Formula & Symmetry & Case & Theory & Remark & Result & experimental value \\
\hline
WIr(110) surface & P4/mmm & thickness t = 11.7 Å & HSE06 hybrid DFT & doubtful: it includes the strain energy of another functional's geometry & surface energy 3.87 J/m2 & - \\
Y$_{6}$PdBi$_{2}$(10$\bar{1}$0) surface & P$\bar{6}$2m & thickness t = 14.5 Å & r2SCAN+D3(BJ)-ATM & - & work function 3.05 eV & - \\
γ2-Mn5Al8 & R3m & Sb substituting for Al (next to 7 Al and 5 Mn), 1 in 16 & DFT (PBEsol) & - & density of states within about 0.4 eV of the Fermi level 0.635 states/eV per atom & - \\
FePtPdNi & I-4m2 & - & r2SCAN+rVV10 & - & density of states within about 0.4 eV of the Fermi level 0.750 states/eV per atom; spin polarisation near the Fermi level -62.82 %; largest spin moment on one atom 3.423 μB & - \\
AgCuIn$_{4}$ & Fmmm & neutral Cu monovacancy ($\mathrm{V_{Cu}}$), vs. pure elements, 24 atoms/cell & HSE06 hybrid DFT & doubtful: it includes the strain energy of another functional's geometry & defect formation energy 0.48 eV & - \\
ordered Hf$_{0.4}$Zr$_{0.2}$Ti$_{0.4}$S$_{2}$ & P3m1 & Br atom occupying a S lattice site ($\mathrm{Br_{S}}$) (site 8 of 10), substitution level 1/30 & rVV10 & doubtful & net spin moment of the cell 0.405 μB; largest spin moment on one atom 0.057 μB & - \\
MgYNi$_{2}$Si$_{2}$(10$\bar{1}$0) surface & P$\bar{3}$m1 & thickness t = 10.5 Å & vdW-DF-cx & - & density of states within about 0.2 eV of the Fermi level 0.666 states/eV per atom & - \\
Au8InSn2 & C2/m & (100) surface, 22.1 Å film & r2SCAN meta-GGA & - & work function 4.55 eV & - \\
TaRuCoAl & F$\bar{4}$3m & Fe atom occupying a Co lattice site ($\mathrm{Fe_{Co}}$), substitution level 1/8 & DFT (PBEsol) & - & lattice constant a 6.021 Å; mean distance from the doped site to its 8 nearest neighbours 2.601 Å; change in volume per atom -0.135 % & - \\
Co$_{3}$NiP$_{4}$ & Pm & neutral Ni monovacancy ($\mathrm{V_{Ni}}$), vs. pure elements, 32 atoms/cell & r2SCAN meta-GGA & - & defect formation energy 1.12 eV & - \\
CuHgInTe$_{3}$(010) surface & Cm & thickness t = 8.9 Å & r2SCAN meta-GGA & - & electron affinity 3.92 eV & - \\
CaMgCu & P4/nmm & - & HSE06 hybrid DFT & - & bulk modulus 37 GPa & - \\
Hf2Cu2Ga & P4/mbm & neutral Cu vacancy, 30-atom cell, from the pure elements & vdW-DF-cx & doubtful: it includes the strain energy of another functional's geometry & defect formation energy 1.29 eV & - \\
Sc$_{3}$BC$_{3}$ & P4/mmm & - & DFT (PBEsol) & - & energy of formation -0.58 eV/atom & - \\
Rh$_{2}$In$_{2}$Sn(100) surface & P4/mbm & thickness t = 10.6 Å & r2SCAN meta-GGA & - & calculated band gap 0.00 eV & - \\
MgY2Au & - & (110) film, about 8 Å thick, with Pd for the outermost Au & vdW-DF-cx & - & work function 3.48 eV & - \\
Na$_{2}$Te$_{3}$Mo$_{3}$O$_{16}$ & C2 & neutral interstitial Li ($\mathrm{Li_{i}}$), 24-atom supercell & r2SCAN meta-GGA & - & calculated widest gap near the Fermi level 2.176 eV; calculated gap between filled and empty levels 0.409 eV & undoped Na2Te3Mo3O16 (C2): band gap 2.95 eV \\
MnSi2 & - & (001) film, about 15 Å thick & DFT-LDA & - & work function 4.73 eV & - \\
ordered W$_{0.5}$Mo$_{0.5}$Se$_{0.5}$Te$_{1.5}$ & Pmm2 & neutral W monovacancy ($\mathrm{V_{W}}$) (next to 2 Se and 4 Te), vs. pure elements, 24 atoms/cell & revTPSS & doubtful: it includes the strain energy of another functional's geometry & defect formation energy 3.30 eV & - \\
Pt5Se9Te & P1 & neutral Pt vacancy (site 2 of 5), 30-atom cell & DFT-LDA & - & density of states within about 0.4 eV of the Fermi level 0.384 states/eV per atom & - \\
Nb$_{2}$TiSe$_{6}$ & C2/m & - & r2SCAN+D3(BJ) & - & mean spacing of the layers 6.167 Å & - \\
TiVN & Cmmm & - & r2SCAN meta-GGA & - & volume 11.4 Å³/atom & - \\
Ca2PdAl3 & P63/mmc & - & r2SCAN meta-GGA & - & energy of formation -0.60 eV/atom & - \\
VCu$_{2}$(101) surface & I4/mmm & thickness t = 9.8 Å & r2SCAN+D3(BJ)-ATM & - & density of states within about 0.2 eV of the Fermi level 0.903 states/eV per atom & - \\